LDA predicts that a 2D slab of Ge2MnS4 has a largest on-site spin moment of 2.409 μB.

PET-OMat-S (machine-learned potential) predicts that Cd4SeTe3 (space group No. 8) (Cm order with 46% unlike pairs) has a heat of formation of -0.49 eV per atom.

PBE gives Rh3Cu3Al2 (space group No. 166) a heat of formation of -0.27 eV per atom.

PBE+D3(BJ) predicts that VPt3Se8 (space group P-3m1) (-1% uniaxial strain along [1-100]) has an a-axis lattice constant of 7.370 Å, a cell parameter along the c axis of 5.048 Å, a density of 8.809 g cm⁻³, a ⟨dNN⟩ of 2.513 Å, a minimum first-shell coordination distance d_min of Pt of 2.499 Å and a largest Pt–ligand distance in the first coordination shell of 2.533 Å.

LDA predicts that Cs2RbTaSe8 (space group No. 121) has a lowest Γ-point phonon frequency excluding acoustic modes (imaginary reported as negative) of 12.27 cm⁻¹.

Tersoff (force field) gives GeSi9 (space group No. 44) (+6.75% shear strain between [100] and [001]) a strain energy of 19.87 meV/atom and a shear stress of 4.626 GPa.

r2SCAN gives Sn2Si5Ge7 (space group No. 44) (Imm2 order with 43% unlike pairs) an energy difference ΔE with respect to the Imm2 arrangement having 29% dissimilar-atom pairs of 0.962 meV/atom.

GLLB-SC gives SnC (space group No. 186) an electron effective mass of 0.08 m0.

r2SCAN predicts that luberoite (Pt5Se4) (-4.5% biaxial strain in the (001) plane) has a largest Pt–ligand distance in the first coordination shell of 2.688 Å and an out-of-plane strain normal to (001) of 4.660 %.

SevenNet-l3i5 (machine-learned potential) gives MgCdZn2Se4 (space group No. 38) a heat of formation of -0.77 eV per atom.

As measured, MgS (Fm-3m) has a volume of 17.61 Å³/atom (diffraction). r2SCAN predicts that MgS (space group No. 186) has an average volume per atom of 22.6 Å3/atom.

PBE gives MnFe2Ni3 (space group No. 123) (-0.5% biaxial strain in the (001) plane) a theoretical band gap of 0.00 eV.

r2SCAN predicts that YSc3AlN5 (space group No. 44) (-1.2% biaxial strain in the (010) plane) has an a-axis lattice constant of 3.125 Å, a b-axis lattice constant of 4.626 Å, a cell parameter along the c axis of 15.70 Å, a density of 4.694 g cm⁻³, a ⟨dNN⟩ of 2.174 Å and a minimum first-shell coordination distance d_min of Y of 2.314 Å.

r2SCAN gives monoclinic BaBiO3 (space group C2/m) a theoretical Eg (direct) of 1.271 eV.

optB88-vdW gives Y4PTe3 (space group Pm-3m) (remark: doubtful) a density of states within about 0.2 eV of the Fermi energy of 0.553 states/eV per atom.

PET-OMat-S (machine-learned potential) predicts that TaNbC2 (space group P-6) has a C44 of 132.0 GPa.

AM05 predicts that NaSbSeTe (space group No. 156) has a heat of formation of -0.38 eV per atom.

In experiments on CsAuI3 (I4/mmm), the optical gap is 1.31 eV (distorted perovskite, optical reflectivity). PBE0@PBE gives tetragonal CsAuI3 a theoretical band gap of 1.70 eV.

PBEsol predicts that cubic BP (-0.5% uniaxial strain along [111]) has a strain energy of 0.382 meV/atom and an axial stress under uniaxial loading (tensile positive) of -2.076 GPa.

PBE gives V2NbMoO8 (space group No. 65) (+1% biaxial strain in the (100) plane) a largest O–ligand distance in the first coordination shell of 2.042 Å and an out-of-plane strain normal to (100) of -0.327 %.

PBEsol+SOC gives NbTa2 (space group No. 164) a density of states within about 0.2 eV of the Fermi energy of 1.326 states/eV per atom and a Fermi velocity averaged over the Fermi surface of 4.408 10⁵ m/s.

In the lab, SrHfO3 (cubic perovskite, Pm-3m) shows a band gap of 6.1 eV. PBEsol predicts that SrHfO3 (space group No. 160) (remark: doubtful) has a theoretical band gap of 3.70 eV.

PBE predicts that HfFe5Sn2Ge2 (space group No. 8) (+2% biaxial strain in the (100) plane) has a total magnetic moment per atom of 0.86 μ_B/atom.

SCAN predicts that ScAlO3 (space group No. 140) (remark: doubtful) has a mh* (harmonic average over directions) of 1.109 m0.

PBEsol predicts that Ba3ZrSn2O9 (space group P4/mmm) has an electron effective mass of 0.25 m0.

HSE06@PBE gives La2NCl3 (space group No. 72) (+1% biaxial strain in the (001) plane) a theoretical Eg (direct) of 4.792 eV.

r²SCAN+rVV10 gives In2Al2P3As (space group No. 6) a GH of 39.60 GPa, a polycrystalline Young's modulus (Hill) of 101.5 GPa, a Hill-averaged Poisson ratio of 0.281, a calculated Vickers hardness (empirical relation) of 5.980 GPa and a speed of sound (longitudinal, polycrystalline) of 5.702 km s⁻¹.

In the lab, ZnTe (F-43m) shows a static permittivity of 9.7. PBE predicts that sphalerite ZnTe (remark: doubtful) has a static relative permittivity of 12.1.

RPBE gives PtNi3Ge2Si2 (space group Pm) (-4.5% uniaxial strain along [001]) a theoretical band gap of 0.00 eV.

revPBE gives CoAu2Cu (space group No. 12) (+2% biaxial strain in the (100) plane, other dimensions held) a density of states within about 0.2 eV of the Fermi energy of 0.930 states/eV per atom, a Fermi velocity averaged over the Fermi surface of 2.761 10⁵ m/s, a spin polarization ratio near the Fermi energy of -70.45 % and a largest on-site spin moment of 1.764 μB.

MACE-MPA-0 (machine-learned potential) gives Au2AgSn3 (space group P-3m1) a lowest Γ-point phonon frequency excluding acoustic modes (imaginary reported as negative) of 23.33 cm⁻¹.

PBEsol predicts that VNbO4 (space group No. 44) has an average volume per atom of 17.6 Å3/atom.